compound, space group, case, expt., method, remark, result
NaCl, -, -1.5% (001) biaxial strain, "unstrained NaCl (Fm-3m): volume 22.42 Å³/atom (295 K, diffraction)", PBEsol, -, average volume per atom 21.3 A^3/atom
tetragonal TaNbC2, #115, -, -, PET-OMAD-S (machine-learned potential), -, average volume per atom 13.8 A^3/atom
hexagonal HfMoN2, #187, -, -, PBEsol, -, "bulk resistivity × MFP, directional mean 9.112 10⁻¹⁶ Ω m²; basal-plane ρλ 8.317 10⁻¹⁶ Ω m²; c-axis resistivity scaling figure of merit (ρ0λ) 11.27 10⁻¹⁶ Ω m²; Poisson's ratio from the Hill-averaged bulk and shear moduli 0.314; aggregate compressional wave velocity VP 6.414 km s⁻¹; transverse acoustic velocity vT in polycrystalline form 3.342 km s⁻¹"
L10 PdAg, P4/mmm, -, -, r2SCAN, -, average volume per atom 16.0 A^3/atom
alpha-Sn, #227, "ε_biax = +4.5% in the (001) plane, all other strains zero", -, PBE, -, N(E) within ~0.2 eV of EF 0.153 states/eV per atom; average electron speed at the Fermi level 5.638 10⁵ m/s; strain energy per atom 33.10 meV per atom; direction-averaged in-plane stress σip (positive for tension) 2.861 GPa
CdTe, -, -, volume 34.01 Å³/atom (diffraction), MACE-MPA-0 (machine-learned potential), -, average volume per atom 36.8 A^3/atom
rhombohedral YLu2B6, #166, -, -, WC, doubtful: it includes the strain energy of another functional's geometry, mixing energy relative to YB2 and LuB2 in the P6/mmm structure 8.520 meV per atom
cubic ReO3, -, -, -, r2SCAN, without LO-TO splitting, ω_max(Γ) 691 1/cm
tetragonal LaCo2B2, #139, -, "band gap 0 eV (metallic, no gap)", PBEsol, -, calculated electronic band gap 0.00 eV
rhombohedral ZnSiN2, #166, +1% (11-20) biaxial strain, -, PBEsol on HSE06 bands with spin–orbit coupling, -, isotropically averaged electron mobility μe at 300 K 125.0 cm²/Vs; electron mobility at 300 K averaged over directions in the strained plane 124.7 cm²/Vs; electron mobility μe normal to the strain plane at 300 K 125.6 cm²/Vs
cubic Mo3Ti, #223, -, -, PBE, -, N(E) within ~0.2 eV of EF 0.981 states/eV per atom
rhombohedral Li3Ga2, #166, -, volume 15.30 Å³/atom (diffraction), r2SCAN, -, average volume per atom 14.9 A^3/atom
NiAs-type SnCu, -, external pressure of 2 GPa, -, PBEsol, -, lowest Γ-point phonon frequency excluding acoustic modes (imaginary reported as negative) 121.3 1/cm; phonon-limited basal-plane resistivity at 300 K 4.737 μΩ cm; ρph(300 K) along c 6.267 μΩ cm; electron-phonon coupling constant λ 0.305; conduction-electron mean free path at 300 K 18.05 nm
GaN, -, -, volume 11.52 Å³/atom (diffraction), AM05, -, average volume per atom 11.3 A^3/atom
T2-MgAl2C2, -, "under uniaxial strain of -3% in the [11-20] direction, other dimensions fixed", -, PET-OMat-S (machine-learned potential), -, strain energy per atom 11.07 meV per atom; longitudinal stress in uniaxial tension (+) or compression (−) -10.52 GPa
wolframite-type ScTaO4, P2/c, -, -, PBEsol, -, formation energy -3.29 eV per atom
cubic Na, #229, -, "shear modulus 2.52 GPa (bcc), Young's modulus 6.79 GPa (bcc), C11 7.39 GPa (cubic, single crystal, 299 K), C12 6.22 GPa (cubic, single crystal, 299 K), C44 4.2 GPa (cubic, single crystal, 298 K, adiabatic)", PBE, -, N(E) within ~0.4 eV of EF 0.466 states/eV per atom; GH 2.75 GPa; Hill-averaged Young's modulus 7.38 GPa; C11 8.89 GPa; C12 7.38 GPa; C44 6.01 GPa
rhombohedral CaCN2, #166, +0.75% (0001) biaxial strain, unstrained CaCN2 (R-3m): volume 14.54 Å³/atom (diffraction), PET-MAD-S 1.6 (machine-learned potential), -, average volume per atom 14.8 A^3/atom
Au, -, external pressure of 12 GPa, Au (Fm-3m) at ambient pressure: volume 16.96 Å³/atom (diffraction), EAM (force field), -, average volume per atom 15.9 A^3/atom
half-Heusler LiAlGe, -, -, -, PBEsol, -, formation energy -0.30 eV per atom
dolomite-type MgB2SnO6, -, -, -, PET-OMAD-S (machine-learned potential), -, "Tr(κL)/3 at 300 K 14.73 W/m·K; 300 K lattice thermal conductivity (LTC) transverse to the c axis 16.07 W/m·K; c-axis lattice thermal conductivity at 300 K 12.06 W/m·K; isotopically pure lattice thermal conductivity κ_pure at 300 K, averaged over x, y and z 15.38 W/m·K"
tetragonal BGaAl2N4, #82, -, -, PBE0@PBE, -, calculated minimum direct band gap 4.978 eV
tetragonal WAs, #109, lattice fixed to that of NbAs, -, MS2, -, N(E) within ~0.2 eV of EF 0.702 states/eV per atom; average electron speed at the Fermi level 3.804 10⁵ m/s
cubic MoW3, #225, -, -, PBEsol, -, incompressibility 315 GPa
cubic LuH2, #225, lattice fixed to that of ScH2, "unstrained LuH2 (cubic fluorite, Fm-3m): band gap 0 eV (metallic, no gap)", PBE, -, calculated electronic band gap 0.00 eV
tetragonal Rb2HgO2, #139, -, -, PBEsol, -, C33 79.89 GPa; C44 8.76 GPa; Poisson's ratio from the Hill-averaged bulk and shear moduli 0.308; aggregate compressional wave velocity VP 2.837 km s⁻¹; transverse acoustic velocity vT in polycrystalline form 1.493 km s⁻¹; Debye temperature (elastic) 172.2 K
rutile ZnF2, -, external pressure of 4 GPa, "ZnF2 (P42/mnm) at ambient pressure: a = 4.703, c = 3.134 Å (296 K); ZnF2 (tetragonal, P42/mnm) at ambient pressure: density 4.84 g/cm³", PBEsol, -, unit-cell parameter a 4.646 Å; unit-cell parameter c 3.116 Å; volumetric mass density 5.105 g/cm^3; mean NN distance 1.991 Å; minimum first-shell coordination distance d_min of F 1.991 Å; longest center-to-vertex distance in the F coordination polyhedron 2.026 Å
trigonal Y3MgTl2, #164, -, -, LAK, -, N(E) within ~0.4 eV of EF 0.554 states/eV per atom
rock-salt MgS, -, +2% (001) biaxial strain, unstrained MgS (Fm-3m): volume 17.61 Å³/atom (diffraction), RPBE, -, average volume per atom 18.9 A^3/atom
rock-salt NaF, -, external pressure of 1.5 GPa, NaF (Fm-3m) at ambient pressure: band gap 11.9 eV, GW (G₀W₀@PBE), -, calculated electronic band gap 10.89 eV
B2 RuTi, Pm-3m, -, -, PBEsol, -, C44 93.66 GPa; Poisson's ratio from the Hill-averaged bulk and shear moduli 0.286; aggregate compressional wave velocity VP 6.672 km s⁻¹; transverse acoustic velocity vT in polycrystalline form 3.651 km s⁻¹; Debye temperature (elastic) 501.6 K
GaAs, -, -, "a = 5.6 Å, density 5.32 g/cm³ (zincblende, 300 K)", PBEsol, -, unit-cell parameter a 5.660 Å; volumetric mass density 5.298 g/cm^3; mean NN distance 2.451 Å; minimum first-shell coordination distance d_min of As 2.451 Å; longest center-to-vertex distance in the As coordination polyhedron 2.451 Å